C6H12CuN4OS2 (Cc): calculated and measured properties

Volume. Experiment gives 11.28 Å³/atom (293 K, diffraction). Calculations give 10.69 Å³/atom with r2SCAN+rVV10.